{"formula": "cubic SnCs2Br6", "xc": "DFT (PBEsol)", "arithmetic mean of the Voigt and Reuss shear moduli [GPa]": 6.14, "Young's modulus (Voigt–Reuss–Hill average) [GPa]": 15.55, "elastic stiffness coefficient c11 [GPa]": 16.88, "elastic stiffness coefficient c12 [GPa]": 8.14, "elastic stiffness coefficient c44 [GPa]": 7.72}
{"formula": "ZrPtS4", "sg": "P2/m", "case": "+1.5% biaxial strain in the (100) plane", "xc": "r2SCAN meta-GGA", "me* [m₀]": 0.46}
{"formula": "NiCoRuSi6", "sg": "#156", "case": "+5.4% shear strain between [1-100] and [11-20]", "xc": "revPBE", "electronic density of states near the Fermi level (within about 0.2 eV) [states/eV per atom]": 0.375}
{"formula": "WS2", "case": "2D form, +2% uniaxial strain in its plane, at right angles to a shortest lattice vector", "xc": "Stillinger-Weber (force field)", "lowest optical phonon frequency at Γ (imaginary shown as negative) [cm^-1]": 275.6}
{"formula": "CdI2-type MgI2", "sg": "P-3m1", "case": "-2% biaxial strain in the (0001) plane", "xc": "CHGNet 0.3.0+D3(BJ) (machine-learned potential)", "strain energy [meV/atom]": 2.972, "half-trace of the in-plane stress tensor (compression negative) [GPa]": -0.784}
{"formula": "rutile (TiO2)", "case": "+1% biaxial strain in the (001) plane", "xc": "MACE-MPA-0 (machine-learned potential)", "strain energy [meV/atom]": 2.129, "half-trace of the in-plane stress tensor (compression negative) [GPa]": 3.142}
{"formula": "Sc2GeSiO7", "sg": "#8", "case": "+0.8% biaxial strain in the (001) plane", "xc": "DFT (PBEsol)", "mean atomic volume [Å³/atom]": 12}
{"formula": "VTaLi2O6", "sg": "#146", "xc": "MACE-MPA-0 (machine-learned potential)", "remark": "without LO-TO splitting", "highest optical phonon frequency at Γ [cm^-1]": 867}
{"formula": "AlScInN3", "sg": "P3m1", "xc": "DFT (PBE)", "directionally averaged hole effective mass (harmonic mean) [m₀]": 0.707, "arithmetic mean of the Voigt and Reuss shear moduli [GPa]": 115.1, "Young's modulus (Voigt–Reuss–Hill average) [GPa]": 289.0, "elastic stiffness coefficient c11 [GPa]": 376.2, "elastic stiffness coefficient c12 [GPa]": 128.2}
{"formula": "Cr2SrF10", "sg": "#5", "xc": "PBE+U", "formation energy per atom [eV/atom]": -3.0}
{"formula": "AlAuO2", "sg": "#107", "case": "at 8 GPa", "xc": "DFT-LDA", "electronic density of states near the Fermi level (within about 0.2 eV) [states/eV per atom]": 0.403, "mean carrier speed at the Fermi energy [10⁵ m/s]": 2.952}
{"formula": "GaInAsSb", "sg": "Pmm2", "xc": "PET-OMat-S (machine-learned potential)", "remark": "without LO-TO splitting", "highest optical phonon frequency at Γ [cm^-1]": 210}
{"formula": "Te", "sg": "#12", "xc": "PET-MAD-S 1.6 (machine-learned potential)", "remark": "doubtful", "mean atomic volume [Å³/atom]": 32, "observed": "Te (P3221): volume = 33.77 Å³/atom (diffraction)"}
{"formula": "Ba3SnTi2O9", "sg": "P4/mmm", "xc": "r2SCAN meta-GGA", "calculated minimum direct band gap [eV]": 2.344}
{"formula": "HgSbSeS2", "case": "2D form", "xc": "DFT (PBE)", "IP [eV]": 5.8}
{"formula": "Ba2Hf2P3I3", "sg": "P-6m2", "xc": "MS2", "electronic density of states near the Fermi level (within about 0.2 eV) [states/eV per atom]": 0.217}
{"formula": "VTaO4", "sg": "#65", "case": "+0.8% biaxial strain in the (001) plane", "xc": "DFT (PBE)", "unit-cell edge length a [Å]": 6.670, "unit cell dimension b [Å]": 6.795, "lattice constant c [Å]": 3.020, "ρ [g/cc]": 7.179, "mean NN distance [Å]": 2.009, "shortest bond length from Ta to its first coordination sphere [Å]": 2.007}
{"formula": "AlCuCl4", "sg": "#10", "xc": "DFT-LDA", "remark": "doubtful", "directionally averaged hole effective mass (harmonic mean) [m₀]": 4.666}
{"formula": "Ba3PBi", "sg": "#187", "xc": "HSE06@PBE", "calculated electronic band gap [eV]": 0.7}
{"formula": "fcc Co", "case": "no spin", "xc": "RPBE", "electronic density of states near the Fermi level (within about 0.4 eV) [states/eV per atom]": 2.100}
{"formula": "GeSnAs2", "sg": "#160", "xc": "PET-OMat-S+D3(BJ) (machine-learned potential)", "elastic stiffness coefficient c11 [GPa]": 67.69, "elastic stiffness coefficient c12 [GPa]": 19.01, "elastic stiffness coefficient c13 [GPa]": 8.06, "elastic stiffness coefficient c33 [GPa]": 30.92, "elastic stiffness coefficient c44 [GPa]": -17.70}
{"formula": "NbTaCN", "sg": "#6", "case": "+3% uniaxial strain along [100]", "xc": "r2SCAN meta-GGA", "first-shell N bond distance (max.) [Å]": 2.195, "⟨ε⊥⟩ [%]": -1.069}
{"formula": "Ag5Co3Ru2", "sg": "#187", "xc": "SevenNet-0 (machine-learned potential)", "elastic stiffness coefficient c44 [GPa]": 20.94, "VRH Poisson's ratio": 0.371, "longitudinal wave velocity of the polycrystalline aggregate [km/s]": 4.266, "vt (polycrystal) [km/s]": 1.929, "θD from elastic constants [K]": 261.6}
{"formula": "Sc3AlSi", "sg": "Pm-3m", "xc": "PET-OMat-S (machine-learned potential)", "mean atomic volume [Å³/atom]": 25}
{"formula": "HfSiO4", "sg": "#115", "xc": "DFT (PBE)", "lowest optical phonon frequency at Γ (imaginary shown as negative) [cm^-1]": -41.68}
{"formula": "BeCdSSe", "sg": "#156", "xc": "PET-MAD-S 1.6+D3(BJ) (machine-learned potential)", "formation energy per atom [eV/atom]": -0.8}
{"formula": "CdPbSe2", "sg": "#8", "case": "on the lattice of PbCdS2", "xc": "r²SCAN+rVV10", "calculated minimum direct band gap [eV]": 1.234}
{"formula": "PbSb2Te4", "case": "2D form", "xc": "r2SCAN meta-GGA", "directionally averaged hole effective mass (harmonic mean) [m₀]": 0.256}
{"formula": "MnVSb2", "sg": "P-3m1", "xc": "DFT (PBEsol)", "magnetic moment [μB per atom]": 1.1}
{"formula": "NaInSe", "sg": "#123", "xc": "DFT (PBEsol)", "calculated electronic band gap [eV]": 0.0}
{"formula": "WVC2", "sg": "#187", "case": "+6.75% shear strain between [1-100] and [0001]", "xc": "r2SCAN meta-GGA", "N(EF) [states/eV per atom]": 0.514, "mean carrier speed at the Fermi energy [10⁵ m/s]": 4.857}
{"formula": "SnCoAu2", "sg": "#187", "xc": "DFT (PBEsol)", "remark": "not the ground state", "formation energy per atom [eV/atom]": 0.3}